Computed values

At the vdW-DF3-opt1 level, rock-salt GaTe (space group Fm-3m) (+1% uniaxial strain along [110]) shows a calculated energy gap of 0.00 eV. Experiment gives unstrained GaTe (monoclinic, C2/m) a band gap of 1.7 eV.

According to PBEsol, Pb3Ge12Si (space group R3m) has a calculated energy gap of 0.00 eV.

At the HSE06 level, Ta3Hf2W3 (space group Immm) shows a calculated energy gap of 0.00 eV.

At the DD-r2SCANH level, CdSnO3 (space group R-3c) shows a calculated energy gap of 3.09 eV. When CdSnO3 (Pnma) is measured, the band gap is 3.0 eV (powder).

At the HSEsol level, SrHg2InBi (space group C2/m) ((010) in-plane biaxial strain of +2%) shows a calculated energy gap of 0.00 eV.

At the PBEsol level, Be2Si2P3As (space group C2) shows a calculated energy gap of 0.85 eV.

At the r2SCAN level, MgAg4As2 (space group R-3m) shows a calculated energy gap of 0.00 eV.

According to TASK, CrMn2Pd (space group Fm-3m) has a calculated energy gap of 0.00 eV.

At the HSE06 level, MgHf2B6 (space group P6/mmm) (on the lattice of MgNb2B6) shows a calculated energy gap of 0.00 eV.

According to DD-r2SCANH, C18H10Cl2O2S2 (space group P-1) (at 3 GPa) has a calculated energy gap of 2.51 eV. Measurements on C18H10Cl2O2S2 (P-1) at ambient pressure find an optical gap of 2.08 eV (295 K, optical spectroscopy).

At the evGW0@r2SCAN level, SrAg2Te2 (space group I4/mmm) shows a calculated energy gap of 1.30 eV.

At the r2SCAN+D3(BJ)-ATM level, C6Cl2N2S4 (space group P21/c) (at 6 GPa) shows a calculated energy gap of 0.43 eV.